MACE-MPA-0 (machine-learned potential) predicts that Hf1 Ru2 Sb2 Zr1 (P-4m2) has a formation energy from the elements of -0.57 eV per atom. vdW-DF-cx gives Hf1 Pt1 Se6 Sn1 (P312) a hole eff. mass (directional harmonic avg.) of 0.412 mₑ. HSE12s predicts that ordered PbSi0.5Ge1.5 (Cm) has a computed bandgap energy of 0.00 eV. DFT-PBEsol predicts that Al1 Cu1 Ta2 (I4/mmm) has an elastic stiffness c13 of 145.5 GPa, an elastic stiffness c33 of 220.2 GPa, an elastic stiffness c44 of 133.1 GPa, a polarization-averaged intraband plasma energy of 5.379 eV, an ab-plane unscreened plasma frequency of 6.218 eV and an intraband plasma frequency ω_p (E ∥ c) of 3.081 eV. PET-OMat-S (machine-learned potential) gives Mg1 Rh3 V2 (P4/mmm) an atomic volume of 14.3 A^3/atom. evGW0@r2SCAN gives InAl4Sb5 (I-4) (on the lattice of GaAl4Sb5) a computed direct band gap of 2.291 eV. DFT-PBEsol gives NaBiF4 (I41/amd) (on the lattice of AgBiF4) a computed direct band gap of 4.731 eV. DFT-PBEsol gives TiSi2 (P21/m) an atomic volume of 13.9 A^3/atom. Measurements on TiSi2 (Fddd) find a volume of 14.14 Å³/atom (diffraction). r2SCAN0 gives CuAu-I ordered In0.5Ga0.5As a computed bandgap energy of 1.51 eV. In the lab, In0.5Ga0.5As (alloy, F-43m) shows a band gap of 0.75 eV. SevenNet-l3i5 (machine-learned potential) predicts that Ba2 S2 Te2 Zr1 (I4/mmm) (remark: without LO-TO splitting) has a highest optical phonon frequency at Γ of 266 cm^-1. DFT (r2SCAN) predicts that ordered Al0.5In0.5Pt (Cmcm) has a computed bandgap energy of 0.00 eV. DFT-PBEsol predicts that Co1 Cs1 O2 (P4/nmm) (remark: not the ground state; doubtful: it relaxed to a cell whose proportions differ from the given one's by over 8%) has a frequency of the lowest Γ-point optical mode (negative values denote imaginary frequencies) of -73.59 cm^-1. LDA+U gives As1 Cu1 Ga2 Se2 (I-4m2) an atomic volume of 21.3 A^3/atom. hybrid DFT (HSE06) gives Al3 As1 In1 P3 (Amm2) (pressure: 1 GPa) a computed bandgap energy of 1.56 eV. DFT-PBEsol gives As4 Cd2 Ge1 Si1 (I-4) (pressure: 1.5 GPa) a computed bandgap energy of 0.28 eV. DFT (r2SCAN) gives ordered Ga0.2Al0.8As (I-4m2) (remark: doubtful) an electron effective mass m* of 0.33 mₑ. hybrid DFT (HSE06) predicts that Ge1 Si2 (I-4m2) (+2.4% strain applied along the [001] axis) has a computed bandgap energy of 0.99 eV. DFT (r2SCAN) predicts that LaY3Pd4O10 (Pm) (-2.4% biaxial strain in the (001) plane) has a static ε_r of 16.1. DFT (r2SCAN) predicts that As1 F1 Te1 (P6_3mc) has a formation energy from the elements of -0.82 eV per atom. SevenNet-0 (machine-learned potential) gives Al1 C2 Mo2 Nb1 (P6_3/mmc) an elastic stiffness c44 of 61.03 GPa, a Poisson's ratio (Voigt–Reuss–Hill average) of 0.354, a longitudinal sound velocity v_l (polycrystalline) of 6.052 km s⁻¹, a polycrystalline shear wave velocity of 2.879 km s⁻¹ and a Debye temperature (elastic) of 413.5 K. GFN1-xTB (tight binding) gives Al2PAs (P-4m2) (+2.4% uniaxial strain along [001], other dimensions held) an E_strain of 3.705 meV atom⁻¹ and a uniaxial tensile stress (negative in compression) of 2.272 GPa. DFT-PBEsol predicts that Ba1 Cl1 P1 Sr1 (P3m1) has an elastic stiffness c11 of 47.29 GPa, an elastic stiffness c12 of 16.73 GPa, an elastic stiffness c13 of 19.66 GPa, an elastic stiffness c33 of 58.18 GPa and an elastic stiffness c44 of -1.75 GPa. AM05 predicts that Au1 Cu1 Mg4 (I422) has a DOS near E_F (about ±0.2 eV) of 0.345 states/eV per atom. r2SCAN+D3(BJ) gives Ga1 La2 Sb1 Te6 (Cm) (remark: doubtful: the gap is so narrow that the bands may be inverted) an electron effective mass m* of 0.30 mₑ. hybrid DFT (HSE06) predicts that Ir3 V2 (Immm) (pressure: 12 GPa) has a DOS near E_F (about ±0.2 eV) of 0.578 states/eV per atom. DFT-PBEsol gives C4 Hf2 Nb1 Ta1 (P2/m) a computed bandgap energy of 0.00 eV. SCAN gives NaZnAs (P-6m2) (remark: doubtful: it includes the strain energy of another functional's geometry) a formation energy from the elements of -0.46 eV per atom. DFT (r2SCAN) predicts that B2 O6 Pb1 Zr1 (R-3) has a mean high-frequency relative permittivity of 3.958, a direction-averaged n(0) of 1.989 and a n_e − n_o of -0.101. PET-OMAD-S+D3(BJ) (machine-learned potential) gives Be1 Li1 P1 (R-3m) a formation energy from the elements of -0.56 eV per atom. SG4 gives C3 Mo1 N3 Ti5 (P3m1) a formation energy from the elements of -1.22 eV per atom. DFT-PBEsol predicts that LaPdCuZn (R3m) has a DOS near E_F (about ±0.2 eV) of 0.604 states/eV per atom, an average band velocity magnitude at E_F of 4.897 10⁵ m/s, a Voigt–Reuss–Hill shear modulus of 31.07 GPa, a Hill-averaged Young's modulus of 82.88 GPa, an elastic stiffness c11 of 141.2 GPa and an elastic stiffness c12 of 66.31 GPa. hybrid DFT (HSE06) gives ordered SnS0.25Se0.75 (Pmmm) an atomic volume of 26.5 A^3/atom.